* SnAuCo$_{2}$ (P4/mmm, tetragonal), +2% biaxial (100) strain at constant perpendicular cell length: DFT (PBEsol) lowest optical phonon at the zone centre (negative if imaginary) 76.61 cm⁻¹
* CrZrSb (Pnma, orthorhombic): DFT (r2SCAN) largest spin moment on one atom 3.441 μB
* cubic potassium niobium oxide: DFT-LDA volume 12.4 Å³/atom; vs observed: KNbO3 (P4mm): volume = 12.98 Å³/atom (diffraction)
* Mo3AsP2 (R32), R32 order with 42% unlike pairs: DFT (r2SCAN) density 7.840 g/cm³, mean distance to the nearest neighbour 2.461 Å, lattice constant a 5.667 Å, lattice constant c 19.41 Å
* C$_{7}$BrF$_{4}$N (Pna2$_{1}$, orthorhombic), at 3 GPa: r2SCAN+D3(BJ)+SOC calculated band gap 3.15 eV
* SeO$_{2}$Cl$_{2}$ (Fdd2, orthorhombic), at 4 GPa: r2SCAN+D3(BJ) lattice constant a 9.567 Å, lattice constant b 12.89 Å, lattice constant c 6.001 Å, density 3.266 g/cm³, mean distance to the nearest neighbour 1.814 Å, shortest distance from Se to its first shell of neighbours 1.604 Å
* MgZrCu (P4/nmm): hybrid DFT (HSE06) calculated band gap 0.00 eV
* C$_{4}$Te$_{6}$ (P2$_{1}$/c, monoclinic): PBEsol+D3(BJ)+SOC calculated smallest direct gap 0.456 eV
* AuCuBa$_{4}$Si$_{6}$ (Fmm2, orthorhombic): DFT-LDA density of states within about 0.4 eV of the Fermi level 0.400 states/eV per atom
* ZrHf$_{4}$S$_{6}$Se$_{4}$ (P3m1, trigonal): PET-OMat-S+D3(BJ) (machine-learned potential) volume 22.7 Å³/atom
* Pb3HgSTe3 (R3m): DFT (PBEsol) volume 29.7 Å³/atom
* Pt$_{8}$Ti (I4/mmm, tetragonal), [001] axis strained uniaxially by +0.5%: DFT (PBEsol) density of states within about 0.2 eV of the Fermi level 0.910 states/eV per atom, energy relative to the unstrained cell 0.200 meV/atom, uniaxial stress, positive in tension 0.939 GPa
* Ga3AlTeSe3 (P3m1), +1% biaxial strain in the (0001) plane: CHGNet 0.3.0+D3(BJ) (machine-learned potential) energy relative to the unstrained cell 1.458 meV/atom, mean in-plane stress, positive in tension 0.822 GPa
* Pb2SnSTe2 (I4/mmm): hybrid DFT (HSE06) lattice constant a 4.484 Å, lattice constant c 18.82 Å, density 7.199 g/cm³, mean distance to the nearest neighbour 3.032 Å, shortest distance from Pb to its first shell of neighbours 2.921 Å, longest distance from Pb to its first shell of neighbours 3.346 Å
* La2Pt5Si2 (P4/mmm): hybrid DFT (HSE06) density of states within about 0.2 eV of the Fermi level 0.312 states/eV per atom
* Pd6TeSe7 (Cm): hybrid DFT (HSE06) calculated band gap 0.00 eV